First-principles data

1. TmAu₃ [Pmmn]: optB86b-vdW V/N 19.1 Å³/atom; vs experiment: volume 18.83 Å³/atom (diffraction)
2. A15 Cr₃Ga: vdW-DF3-opt2 Cr spin moment 0.00 Bohr magnetons
3. LaSbS₂Br₂ [P2₁/c]: rVV10 computed electronic band gap 1.99 eV
4. Ca₂CuO₃ [Immm]: PBE+D3 (remark: in its own antiferromagnetic order) net spin moment 0.00 μ_B/atom
5. GdAg₂ [I4/mmm]: revPBE Gd spin moment 7.00 Bohr magnetons
6. B20 RuGe: HSE06 computed direct band gap 0.71 eV; vs experiment: band gap 0.15 eV (B20 cubic, ceramic, electrical resistivity)
7. PbSiO3 [P2/c]: r2SCAN+D4 lattice parameter a 11.199 angstrom, b lattice parameter 7.034 angstrom, c lattice constant 12.956 angstrom, ∠(a, c) 119.66 deg; vs experiment: a = 11.195, b = 7.037 Å (single crystal, single-crystal X-ray diffraction, on the paper's own axes)
8. orthorhombic GdFeO₃: HSE06 B_0 192 GPa; vs experiment: bulk modulus 182 GPa (GdFeO3-type perovskite, isothermal, from high-pressure compression)
9. NaCl-type YbS: rev-vdW-DF2 B_0 69 GPa; vs experiment: bulk modulus 72 GPa (powder, high-pressure X-ray diffraction)
10. AgI [F-43m]: r2SCAN energy of cohesion 2.37 eV atom⁻¹; vs experiment: AgI (phase not stated): cohesive energy 109 kcal/mol, or 2.36 eV per atom (four-coordinate structure)
11. rock-salt NbC [Fm-3m]: rev-vdW-DF2 B_0 309 GPa; vs experiment: bulk modulus 311 GPa (NaCl type)
12. Ru₂Ge₃ [P-4c2]: r2SCAN0 V/N 14.8 Å³/atom; vs experiment: volume 14.76 Å³/atom (diffraction)
13. RbY(TeO3)2 [Pnma]: revTPSS computed electronic band gap 3.13 eV
14. pyrochlore Y2Ti2O7 [Fd-3m]: r2SCAN0 (remark: the highest polar mode's) long-wavelength transverse optical (TO) phonon frequency 571 cm^-1
15. Tl₃AsSe₃ [R3m]: r2SCAN-L V/N 30.5 Å³/atom; vs experiment: volume 28.50 Å³/atom (diffraction)
16. beta-SrCN₂ [R-3m]: HSE06+D3 computed direct band gap 5.45 eV
17. AlB2-type VB2 [P6/mmm]: PBE B_0 285 GPa; vs experiment: bulk modulus 262 GPa (high-pressure X-ray diffraction)
18. NaOsO3 [Pnma]: HSE06+D3 B_0 178 GPa; vs experiment: bulk modulus 152 GPa (orthorhombic perovskite, synchrotron XRD compression to 41 GPa)
19. beta-Ga2O3 [C2/m]: optB88-vdW lattice parameter a 12.386 angstrom, b lattice parameter 3.077 angstrom, c lattice constant 5.864 angstrom, ∠(a, c) 103.73 deg; vs experiment: a = 4.982, c = 13.433 Å (298 K, on the paper's own axes)
20. MnPSe₃ [R-3]: BLYP (remark: it relaxed far from the starting structure) computed electronic band gap 1.06 eV; vs experiment: optical gap 2.5 eV
21. Yb2Ni12P7 [P-6]: LDA formation energy from the elements -0.86 eV atom⁻¹
22. α-Li₃BO₃, r2SCAN-D4 optimized structure: r2SCAN high-frequency dielectric constant 2.54
23. mixed-valence perovskite CsAuI₃: r2SCAN-L computed direct band gap 0.66 eV; vs experiment: band gap 1.31 eV
24. LiCrGe2O6 [P21/c]: r2SCAN V/N 10.9 Å³/atom; vs experiment: volume 10.79 Å³/atom (295 K, diffraction)
25. C [Fd-3m]: BLYP (remark: without LO-TO splitting) highest optical phonon frequency at Γ 1261 cm^-1; vs experiment: highest zone-centre phonon 1332.3 cm⁻¹ (diamond, Raman)
26. δ-MoN [P6₃mc]: HSE06 net spin moment 0.00 μ_B/atom
27. tetragonal TbPO₄: LDA, under hydrostatic pressure B_0 165 GPa
28. AlTi₄N₃ [P6₃/mmc]: r2SCAN+D4 formation energy from the elements -1.70 eV atom⁻¹
29. awaruite (FeNi₃): r2SCAN0 V/N 11.1 Å³/atom; vs experiment: volume 11.14 Å³/atom (diffraction)
30. Tb₄GaSbS₉ [Aea2]: HSE06+D3 (remark: 4f levels left out) computed electronic band gap 3.04 eV; vs experiment: band gap 2.44 eV (orthorhombic)
31. LaOBr [P4/nmm], at the r2SCAN geometry: B3LYP (remark: it relaxed far from the starting structure) computed direct band gap 5.70 eV; vs experiment: optical gap 5.35 eV (powder, diffuse reflectance edge)
32. Ag₂WO₄ [Pnn2]: PBE (remark: the highest polar mode's) long-wavelength transverse optical (TO) phonon frequency 851 cm^-1